DFT results

Ta<sub>2</sub>WMn (space group P4/mmm), (110) face, film thickness 6.6 Å by WC -> electron work function 4.79 eV
Fe<sub>2</sub>Co<sub>2</sub>PtNi (space group P-3m1), (10-10) face, film thickness 7.0 Å by HSEsol (remark: doubtful: the cells may differ in a second way, such as a distortion that only some of them made, so their differences needn't come from the stated change) -> average DOS within approximately ±0.2 eV of the Fermi level 0.395 states/eV per atom, DOS spin polarization near E<sub>F</sub> -30.62 %, max. atomic spin moment m<sub>s</sub> 3.393 Bohr magnetons
WO3 (space group Pm-3m), Mn substituting for W, 1 in 8 by DFT-r2SCAN -> ΔE<sub>sub</sub> 6.00 eV
LaOH (space group F-43m), (110) face, film thickness 11.9 Å by HSE12s -> calculated lowest direct band-gap energy E<sub>dir</sub> 4.426 eV
Au (space group R-3m) by r²SCAN+SOC -> mean atomic volume 17.4 A^3/atom [experiment: Au (Fm-3m): volume 16.88 Å³/atom (293 K, diffraction)]
ordered Mg<sub>0.6</sub>Hg<sub>0.4</sub>Se (space group I-4m2), (100) face, film thickness 6.4 Å by DFT-PBEsol -> ionization potential 5.25 eV
Cs<sub>2</sub>TlMnCl<sub>6</sub>, (110)-oriented film, ~8 Å thick, indexed on the ordered crystal's axes, outermost Cl replaced by Br by DFT-PBEsol -> magnetic moment 0.40 μ_B/atom
famatinite-type Cu<sub>3</sub>SbSe<sub>4</sub>, Re<sub>Sb</sub>, 1 of 4 replaced by DFT-PBEsol -> ΔE<sub>sub</sub> 1.29 eV
TaWMoP<sub>3</sub> (space group Pmm2), neutral V<sub>Ta</sub> (site 2 of 2), 48-site supercell by DFT-PBEsol -> average DOS within approximately ±0.4 eV of the Fermi level 0.380 states/eV per atom
V<sub>4</sub>ZnC<sub>2</sub>S (space group P-6m2), (11-20) face, film thickness 7.5 Å by r²SCAN+D3(BJ)-ATM -> average DOS within approximately ±0.2 eV of the Fermi level 0.730 states/eV per atom
Sc<sub>3</sub>InAl<sub>2</sub>N<sub>6</sub> (space group C2/m), neutral In<sub>Sc</sub> (site 2 of 2), supercell size: 36 atoms, reference: pure elements by AM05 (remark: doubtful: it includes the strain energy of another functional's geometry) -> formation energy E<sub>f</sub> 4.66 eV
Ru<sub>3</sub>PtAl<sub>4</sub> (space group R-3m), (11-20) face, film thickness 6.3 Å by DFT-PBEsol -> average DOS within approximately ±0.2 eV of the Fermi level 0.809 states/eV per atom
Sc<sub>2</sub>Sb<sub>2</sub>Se<sub>3</sub>Te<sub>3</sub> (space group Cm) by r²SCAN+D3(BJ) -> enthalpy of formation -0.86 eV/atom
Ni<sub>3</sub>Sn (space group P6<sub>3</sub>/mmc), Ga<sub>Sn</sub>, 1 of 6 replaced by DFT-r2SCAN -> lattice constant a 5.212 angstrom, lattice parameter c 4.181 angstrom, average distance from the dopant site to its 12 nearest neighbors 2.564 angstrom, volumetric strain based on volume per atom -1.901 %
K<sub>3</sub>PtH<sub>5</sub> (space group P4/mbm), In<sub>Pt</sub>, 1 of 4 replaced by DFT-PBEsol -> average distance from the dopant site to its 4 nearest neighbors 1.767 angstrom, volumetric strain based on volume per atom 6.758 %
YRu<sub>2</sub>CP (space group C2/c), La<sub>Y</sub>, 1 of 6 replaced by DFT-r2SCAN -> ΔE<sub>sub</sub> 0.45 eV
Na6CdGe2 (space group C2/m), neutral Ge vacancy, 36-atom cell, from the pure elements by MS-B86bl (remark: doubtful: it includes the strain energy of another functional's geometry) -> formation energy E<sub>f</sub> 1.14 eV
Y5RuIn4 (space group P4/mmm), neutral In vacancy (12-fold site), 40-atom cell by DFT-r2SCAN -> average DOS within approximately ±0.4 eV of the Fermi level 0.553 states/eV per atom
Ni<sub>2</sub>HfGe<sub>2</sub> (space group I4/mmm), neutral Ge<sub>Ni</sub>, supercell size: 25 atoms, reference: pure elements by optPBE-vdW (remark: doubtful: it includes the strain energy of another functional's geometry) -> formation energy E<sub>f</sub> 2.55 eV
BaYPt<sub>2</sub>P<sub>2</sub> (space group P-3m1), (11-20) face, film thickness 4.1 Å by HSE12s -> calculated band gap 0.00 eV
CdMg<sub>4</sub>ZnTe<sub>6</sub> (space group Cm) by DFT-PBEsol -> enthalpy of formation -0.67 eV/atom
InAl<sub>4</sub>As<sub>3</sub>Sb<sub>2</sub> (space group C2) by PET-OMat-S (machine-learned potential) -> enthalpy of formation -0.30 eV/atom
BaMg<sub>2</sub>AgZn (space group I4mm), (100) face, film thickness 9.1 Å by MS0 -> electron work function 3.11 eV
Nb<sub>2</sub>BAs (space group P6<sub>3</sub>/mmc), Sb<sub>As</sub>, 1 of 8 replaced by DFT-PBEsol -> average DOS within approximately ±0.4 eV of the Fermi level 0.311 states/eV per atom
hexagonal YH<sub>3</sub>O<sub>3</sub>, (0001) face, film thickness 8.7 Å by DFT-HSE06 -> distance between the top and bottom atomic planes of the slab 8.537 angstrom, minimum nearest-neighbour distance 0.959 angstrom
TaNb<sub>2</sub>Co<sub>9</sub>, (0001)-oriented film, ~12 Å thick, indexed on the ordered crystal's axes, outermost Co replaced by Pt by DFT-HSE06 -> magnetic moment 0.41 μ_B/atom
ZnPSeS<sub>2</sub>, two-dimensional (2D) nanosheet by HISS -> ionization potential 6.91 eV
Nb<sub>4</sub>AuZnC<sub>2</sub> (space group P-6m2), neutral V<sub>Zn</sub>, supercell size: 32 atoms, reference: pure elements by BLYP (remark: doubtful: it includes the strain energy of another functional's geometry) -> formation energy E<sub>f</sub> 1.81 eV
Ti<sub>2</sub>TaMo<sub>3</sub> (space group P4mm) by PET-OMAD-S (machine-learned potential) -> Voigt–Reuss–Hill shear modulus 43.92 GPa, Young's modulus (Voigt–Reuss–Hill average) 121.4 GPa, stiffness matrix element C11 270.9 GPa, stiffness matrix element C12 128.6 GPa, stiffness matrix element C13 125.0 GPa, stiffness matrix element C33 251.1 GPa
Hf<sub>2</sub>Zn (space group I4/mmm), (100) face, film thickness 6.4 Å by r²SCAN+SOC (remark: doubtful: it includes the strain energy of another functional's geometry) -> surface energy per unit area 2.15 J/m2
ordered Hf<sub>0.5</sub>Zr<sub>0.5</sub>Al<sub>2</sub> (space group F-43m) by DFT-r2SCAN -> lattice constant a 7.467 angstrom
TaRh<sub>2</sub>Ga (space group P4/mmm), (110) face, film thickness 6.1 Å by DFT-PBEsol -> average DOS within approximately ±0.2 eV of the Fermi level 0.669 states/eV per atom